First-principles data

With r2SCAN+rVV10, we obtain for a (20-1) slab of Mg(ClO4)2·2H2O [No. 12] (terminated by 2 H over O, from the bulk band edges) an ionization potential of 8.2 eV. Calculations on a (10-11) slab of P2 Sr1 Zn2 [No. 164] (terminated by Zn over P, from the bulk band edges) with DFT-r2SCAN yield an ionization potential of 3.7 eV. When P2 Sr1 Zn2 (P-3m1) is measured, the ionisation energy is 5 eV (powder, photoelectron yield spectroscopy). Calculations on a (112) slab of Cl1 Cs1 F3 Sb1 [No. 121] (terminated by half a plane of Cl over Cs, from the bulk band edges) with DFT-r2SCAN yield an ionization potential of 6.0 eV. With DFT-r2SCAN, we obtain for a (001) slab of Ba1 Bi6 O20 P4 [No. 2] (terminated by Bi over O, from the bulk band edges) an ionization potential of 6.1 eV. Calculations on the (100) surface of ThRhSb [F-43m] (ending in half a plane of Rh over ThSb, from the bulk band edges) with r2SCAN+rVV10 yield an ionization potential of 4.0 eV. Calculations on a (110) slab of β-Bi2O3 (terminated by O over Bi, from the bulk band edges) with DFT-HSE06 yield an ionization potential of 6.0 eV. Calculations on a (010) slab of F2 Ni1 O4 [No. 29] (terminated by half a plane of O over O, F, Ni, O, OF, OF, O, Ni, F, O, 2 O and O, from the bulk band edges) with DFT-HSE06 yield an ionization potential of 8.2 eV. With r2SCAN+U, we obtain for a (10-110) slab of Fe1 O7 Rb1 Se2 [No. 166] (terminated by O over O, O and Se, from the bulk band edges) an ionization potential of 7.8 eV.